Calculated properties

We ran LAK on LiFePO$_4$ (No. 148) (under biaxial strain of +4.5% in the (0001) plane) (remark: not the ground state) and found that its magnetic moment is 0.00 μB per atom. In experiments on unstrained LiFePO4 (orthorhombic olivine, Pnma), the saturation moment per atom is 0.6286 μB (single crystal, in a saturating field, 5 K, pulsed-field magnetization). When MnMg (No. 221) is calculated with DFT (LDA) (remark: not the ground state), the magnetic moment is 1.60 μB per atom. When CsTiBr$_3$ (No. 194) (+2% [1$\bar{1}$00] uniaxial strain) is calculated with revPBE, the magnetic moment is 0.30 μB per atom. We ran DFT-PBE on ZrTa$_2$RuCo (No. 123) and found that its magnetic moment is 0.00 μB per atom. We ran WC on KCrS$_2$ (No. 166) and found that its magnetic moment is 0.75 μB per atom. When cubic perovskite LaFeO$_3$ is calculated with WC, the magnetic moment is 0.57 μB per atom. Experiment gives LaFeO3 (orthorhombic perovskite, Pnma) a saturation moment per atom of 0.0088 μB (single crystal, in a saturating field, weak ferromagnetic moment of canted antiferromagnet, bulk). We ran revTPSS on NiFe (No. 12) (+1.6% [001] uniaxial strain) and found that its magnetic moment is 1.67 μB per atom. Experiment gives unstrained NiFe (alloy, Fm-3m) a saturation moment per atom of 1.64 μB (magnetic induction). We ran DFT-PBEsol on Fe3Co5 (Pmm2) (-0.8% biaxial strain in the (010) plane) (remark: doubtful) and found that its magnetic moment is 0.80 μB per atom. We ran DFT-PBEsol on CdCuAl$_4$O$_8$ (No. 216) and found that its magnetic moment is 0.07 μB per atom. When Ni$_2$PbSnO$_7$ (No. 46) is calculated with DFT-r2SCAN, the magnetic moment is 0.18 μB per atom. We ran vdW-DF-cx on CoPtNi (No. 44) (+0.75% [100] uniaxial strain) and found that its magnetic moment is 0.94 μB per atom. When Ca2TiVO6 (P4/mmm) is calculated with DFT-PBEsol (remark: doubtful), the magnetic moment is 0.05 μB per atom. When SrCaCo2O4 (I4/mmm) is calculated with DFT-r2SCAN, the magnetic moment is 0.57 μB per atom. We ran DFT-PBEsol on MnRuAs (No. 189) and found that its magnetic moment is 1.30 μB per atom. In experiments on it, the saturation moment per atom is 1.3 μB (Fe2P type). We ran DFT-PBEsol on CoPd (No. 187) (-1.5% [0001] uniaxial strain) and found that its magnetic moment is 1.12 μB per atom. As measured, unstrained CoPd (phase not stated) has a saturation moment per atom of 1.16 μB. We ran DFT (LDA) on CrFe$_2$Co$_2$Ni$_7$ (No. 115) and found that its magnetic moment is 0.96 μB per atom. When MnFePt$_2$ (No. 47) is calculated with PW91, the magnetic moment is 0.00 μB per atom. When Ag$_2$PbTiO$_4$ (No. 164) (under 4 GPa) is calculated with revPBE, the magnetic moment is 0.09 μB per atom. When RhCo$_3$ (No. 187) (+3.6% [0001] uniaxial strain, lateral dimensions fixed) is calculated with DFT-PBEsol, the magnetic moment is 0.00 μB per atom. We ran HSEsol on MnCr$_2$O$_4$ (No. 109) (under biaxial strain of -1.5% in the (100) plane) and found that its magnetic moment is 0.00 μB per atom. When unstrained MnCr2O4 (phase not stated) is measured, the saturation moment per atom is 0.171 μB (4.2 K, measured at 10 kOe). When Mg$_3$FeSi$_2$O$_8$ (No. 26) (+2.25% [010] uniaxial strain) is calculated with revPBE, the magnetic moment is 0.29 μB per atom. When Mn$_2$CoPd (No. 123) (+2% [001] uniaxial strain, lateral dimensions fixed) is calculated with DFT (LDA), the magnetic moment is 2.23 μB per atom. When CuGaCr$_2$Se$_6$ (No. 146) is calculated with DFT-PBEsol, the magnetic moment is 0.44 μB per atom. We ran r2SCAN+rVV10 on SrVS$_3$ (No. 194) (lattice fixed to that of BaVS$_3$) and found that its magnetic moment is 0.20 μB per atom. We ran DFT-PBE on Li$_2$MnCl$_4$ (No. 65) (lattice fixed to that of Li$_2$CoCl$_4$) and found that its magnetic moment is 0.71 μB per atom. When Ti$_2$W$_2$C$_3$N (No. 42) is calculated with DFT-r2SCAN, the magnetic moment is 0.19 μB per atom. We ran DFT-PBE on TiBiAl$_2$O$_6$ (No. 146) and found that its magnetic moment is 0.10 μB per atom. When Bi$_2$ScFeO$_6$ (No. 146) is calculated with DFT-PBE, the magnetic moment is 0.50 μB per atom. When MnFeNi$_2$ (No. 123) (-3% (001) biaxial strain, out-of-plane dimension fixed) is calculated with RPBE, the magnetic moment is 0.00 μB per atom. When Na$_2$TiCr$_2$O$_7$ (No. 69) is calculated with PBE+U, the magnetic moment is 0.33 μB per atom. When ScTaFeCo (No. 99) is calculated with DFT-PBEsol, the magnetic moment is 0.25 μB per atom. We ran DFT-PBEsol on CoAlNi (No. 156) and found that its magnetic moment is 0.00 μB per atom.